| crystal | symmetry | case | experimental value | functional | remark | calculated bandgap energy [eV] |
|---|---|---|---|---|---|---|
| Mo7Ni | Im-3m | - | - | DFT-PBEsol | - | 0.00 |
| Pd6CuAl2 | Fmmm | - | - | PBEsol+SOC | - | 0.00 |
| NbSnPtSe6 | R3 | external pressure of 1 GPa | - | rev-vdW-DF2 | - | 0.00 |
| Mg3LiCu2 | P4/mmm | - | - | DFT-r2SCAN | - | 0.00 |
| PuRh2Si2 | I4/mmm | +1% biaxial strain in the (100) plane | - | PBEsol+SOC | not the ground state | 0.00 |
| InS | Pnnm | +3% strain applied along the [100] axis | unstrained InS (orthorhombic, Pnnm): band gap = 1.9 eV | DFT-HSE06 | - | 2.72 |
| Zr3NbAl2C2 | P3m1 | - | - | MN12-SX | - | 0.00 |
| ordered SrSi0.5Ge0.5H6 | R-3m | - | - | vdW-DF-cx | - | 1.03 |
| YTaO4 | P-4m2 | at 7.5 GPa | YTaO4 (phase not stated) at ambient pressure: optical gap = 5.2 eV (luminescence excitation spectrum) | DFT-PBEsol | - | 2.26 |
| HfMoSeTe3 | P-6m2 | - | - | MS-PBEl | - | 0.00 |
| Mg5ZnSe3Te3 | P3m1 | +0.75% (11-20) biaxial strain | - | DFT-PBEsol | - | 1.53 |
| In3Ga4Sb3As4 | R3m | -3% (10-10) biaxial strain | - | SCAN+rVV10 | - | 0.00 |
| CuGaOS | P2_1/c | - | - | DFT-r2SCAN | - | 0.50 |
| Mg2Pb3GeSn2Te8 | C2/m | - | - | DFT-HSE06 | - | 0.60 |
| Sn5C4O | Immm | -3% (001) biaxial strain | - | DFT-HSE06 | - | 0.00 |
| Ag5Li3 | P4/mmm | external pressure of 9 GPa | - | MN15-L | - | 0.00 |
| Sn3O4 | P2_1/c | - | Sn3O4 (P21/c): band gap = 2.61 eV (nanostructure, diffuse reflectance) | DFT (LDA) | - | 1.80 |
| AsN2F5 | Immm | - | - | TASK | - | 5.84 |
| TiMoFe2As4 | Pm | lattice parameters set to CrMoFe2As4 values | - | DFT-HSE06 | - | 0.00 |
| SrSb4O6Br2 | I4/mmm | -1.5% biaxial strain in the (001) plane | - | HSE06+D3 | - | 1.41 |
| TaCo | P4/nmm | - | - | optB88-vdW | - | 0.00 |
| In2AlN3 | P3m1 | uniaxial [0001] strain of +1.5%, laterally clamped | - | DFT-PBEsol | - | 0.24 |
| YTeS | Cm | lattice parameters set to YSeS values | - | DFT-HSE06 | - | 1.69 |
| Ge2SnS2Te | P-3m1 | - | - | DFT (LDA) | doubtful: the gap is so narrow that the bands may be crossed or inverted | 0.03 |